compound	symmetry	system	method	remark	result	experimental value
TiNbS2Se2	R3m, rhombohedral	at 3 GPa	r2SCAN+rVV10	-	density of states within about 0.2 eV of the Fermi level 0.596 states/eV per atom	-
lutetium zinc silicide (Lu2ZnSi)	P4/mmm, tetragonal	-	LDA	doubtful	density of states within about 0.2 eV of the Fermi level 0.469 states/eV per atom	-
Ti-Au-Al compound Ti4AuAl3	P4/mmm, tetragonal	constrained to the Ti4AuIn3 lattice	GGA-PBEsol	-	density of states within about 0.2 eV of the Fermi level 1.049 states/eV per atom	-
V4AuAlB2	P-6m2	-	r²SCAN	-	density of states within about 0.2 eV of the Fermi level 0.432 states/eV per atom; shear modulus (Hill average) 96.74 GPa; Young's modulus (Hill average) 244.9 GPa; elastic constant C11 298.6 GPa; elastic constant C12 107.6 GPa; elastic constant C13 111.3 GPa	-
niobium diselenide	Fmm2, orthorhombic	-	SCAN+rVV10	-	density of states within about 0.2 eV of the Fermi level 0.896 states/eV per atom; mean Fermi velocity 2.395 10⁵ m/s	-
Au2Al2C3	R3m	at 3 GPa	r2SCAN+D4	-	density of states within about 0.2 eV of the Fermi level 0.380 states/eV per atom	-
Pt-Cu-Ga compound Pt2Cu3Ga2	R3m, rhombohedral	uniaxially strained by +1.5% along [0001]	r2SCAN-L	-	density of states within about 0.2 eV of the Fermi level 0.401 states/eV per atom	-
L12 GaFe3	-	-	HSE	-	density of states within about 0.2 eV of the Fermi level 0.351 states/eV per atom; spin polarisation near the Fermi level -31.54 %; largest spin moment on one atom 2.827 μB	GaFe3 (Fm-3m): ordered moment 1.7 μB (for Fe)
Ru-Au compound RuAu5	C2/m, monoclinic	-	GGA-PBEsol	-	density of states within about 0.2 eV of the Fermi level 0.569 states/eV per atom	-
yttrium thallium carbide (Y3TlC)	Pm-3m, cubic	constrained to the Sc3TlC lattice	rSCAN	-	density of states within about 0.2 eV of the Fermi level 0.162 states/eV per atom	-
NbMoN2	P-6m2	-	r2SCAN+D3(BJ)	-	density of states within about 0.2 eV of the Fermi level 0.446 states/eV per atom; mean Fermi velocity 4.877 10⁵ m/s	-
Cu6SiGe	Pmm2, orthorhombic	-	LDA (VWN)	-	density of states within about 0.2 eV of the Fermi level 0.271 states/eV per atom	-
Ca2HfZrSb4	P2/m	-	GGA-PBEsol	-	density of states within about 0.2 eV of the Fermi level 0.219 states/eV per atom	-
hafnium indium carbide (Hf2In2C)	R-3m, rhombohedral	(0001)-plane biaxial strain: -1.5%	GGA-PBEsol	-	density of states within about 0.2 eV of the Fermi level 0.439 states/eV per atom; energy relative to the unstrained cell 7.031 meV/atom; mean in-plane stress, positive in tension -3.801 GPa	-
Zr4C2AsSe	P-6m2, hexagonal	constrained to the Ti4C2AsSe lattice	GGA-PBEsol	-	density of states within about 0.2 eV of the Fermi level 0.378 states/eV per atom	-
Hf-Mn compound Hf4Mn	Ibam, orthorhombic	(001)-plane biaxial strain: +1%	BEEF-vdW	-	density of states within about 0.2 eV of the Fermi level 1.149 states/eV per atom; spin polarisation near the Fermi level -6.62 %; largest spin moment on one atom 0.988 μB	-